[SG4] In2Ag2Ca (Fmmm), substitutional gallium on the indium site (GaIn) (5-fold site), substituted fraction x = 1/12: electronic DOS in a window of about ±0.4 eV centered on the Fermi energy = 0.446 states/eV per atom
[DFT (LDA)] titanium(IV) telluride (P63mc), sheet, 3 ML: electronic DOS in a window of about ±0.2 eV centered on the Fermi energy = 0.495 states/eV per atom
[AM05] wolframite-type MgWO4 (P2/c), Bi substituting for Mg, 1 in 4 (remark: doubtful: it includes the strain energy of another functional's geometry): substitution energy = 5.4 eV
[PET-OMAD-S (machine-learned potential)] Cu3Zr5 (P4/mmm), neutral zirconium monovacancy (VZr) (site 3 of 3), supercell size: 32 atoms, chemical potential limit: Cu-rich: defect formation energy = 2.3 eV
[PET-OMat-S (machine-learned potential)] Ta3NbNi16Al4 (P-43m): enthalpy of formation = -0.3 eV atom⁻¹
[DFT-r2SCAN] Ba2Pt3 (C2/c), neutral Pt vacancy (site 1 of 2), 30-atom cell: average outward movement of the atoms coordinating the defect site = 0.054 Å, largest host-atom relaxation distance = 0.113 Å
[DFT-HSE06] In2Ga5P6As (P1): calculated max. energy gap near EF = 1.848 eV, calculated ε(lowest unoccupied) − ε(highest occupied) = 1.848 eV
[DFT-PBEsol] MgCa2BaSi2O8 (P-3), substitutional sodium on the calcium site (NaCa), substituted fraction x = 1/6: total magnetic moment per cell = 1 μB, maximum site-projected spin moment = 0.171 μB
[DFT-PBEsol] GaIn3Cu8Ti2Sc2 (I4/mmm): net spin moment = 0.1 μB per atom
[DFT (LDA)] Cu2NaH2Se2O10 (C2/m), neutral oxygen monovacancy (VO) (site 1 of 4), 34-atom host supercell (remark: doubtful): total magnetic moment per cell = 0.250 μB, maximum site-projected spin moment = 0.251 μB
[LAK] Ag4TeSe2S3 (C2/m): enthalpy of formation = -0.1 eV atom⁻¹
[MS-PBEl] Ba8Au2P (C2/m), (110) surface, 15.9 Å film: electronic DOS in a window of about ±0.2 eV centered on the Fermi energy = 1.039 states/eV per atom
[DFT (LDA)] Sn6GeO8 (P63mc), neutral oxygen monovacancy (VO) (site 1 of 4), 30-atom host supercell: calculated max. energy gap near EF = 0.915 eV, calculated ε(lowest unoccupied) − ε(highest occupied) = 0.915 eV
[DFT-PBEsol] Fe4TmSi2(100) surface (P42/mnm), d_slab = 3.5 Å: calculated Eg = 0.0 eV
[DFT-PBEsol] Al6Cu2Ni3Co (Amm2), substitutional lead on the aluminum site (PbAl) (next to 6 Al, 2 Cu and 6 Ni), substituted fraction x = 1/12: substitution energy = 2.7 eV
[DFT-r2SCAN] Zn2Cd3S3Se2(100) surface (Imm2), d_slab = 6.0 Å: ionization energy = 5.7 eV
[r2SCAN+SOC] Hf5In3 (P63/mcm): electronic DOS in a window of about ±0.4 eV centered on the Fermi energy = 0.762 states/eV per atom
[r2SCAN+rVV10] RaAs2O6(10-11) surface (P-31m), d_slab = 13.9 Å (remark: doubtful: the cell isn't fully relaxed): conduction band minimum below the vacuum level = 3.1 eV
[DFT-HSE06] TiZrSr2O6 (I4/m): calculated minimum direct energy gap = 4.207 eV
[DFT-HSE06] GaCuSr2 (R3m), substitutional zirconium on the strontium site (ZrSr) (site 1 of 2), substituted fraction x = 1/14: substitution energy = 1.2 eV
[DFT-HSE06] La6SiP2Se3 (C2/m), neutral silicon-on-selenium antisite defect (SiSe) (site 1 of 2), 36-atom host supercell: electronic DOS in a window of about ±0.4 eV centered on the Fermi energy = 0.238 states/eV per atom
[DFT-r2SCAN] β-bismuth orthotantalate, substitutional lutetium on the tantalum site (LuTa) (site 1 of 2), substituted fraction x = 1/4: calculated max. energy gap near EF = 2.501 eV, calculated ε(lowest unoccupied) − ε(highest occupied) = 0.908 eV [expt.: undoped BiTaO4 (P-1): band gap = 3.06 eV (powder, UV-vis diffuse reflectance)]
[DFT-HSE06] CrLaSe3 (Pnma) (remark: doubtful: it includes the strain energy of another functional's geometry): enthalpy of formation = -1.6 eV atom⁻¹
[r2SCAN+SOC] SnPb4S2Se3 (R3m), substitutional phosphorus on the selenium site (PSe) (site 3 of 3), substituted fraction x = 1/12 (remark: doubtful: it includes the strain energy of another functional's geometry): substitution energy = 1.5 eV